First-principles data

PBEsol run on 15R-SiC (remark: without LO-TO splitting) finished: top zone-centre optical mode = 923 1/cm [expt.: highest zone-centre phonon = 965 cm⁻¹ (15R, Raman)]
SevenNet-l3i5 (machine-learned potential) run on In4Al2N3As3 [Cm] finished: mean atomic volume = 19.8 Å³/atom
PET-OMat-S (machine-learned potential) run on WNb4CN4 [P3m1, trigonal] finished: mean atomic volume = 11.1 Å³/atom
PBEsol run on CuGaS2 [P63/mmc] (remark: without LO-TO splitting) finished: top zone-centre optical mode = 460 1/cm [expt.: CuGaS2 (chalcopyrite, I-42d): highest zone-centre phonon = 372 cm⁻¹ (Raman spectroscopy)]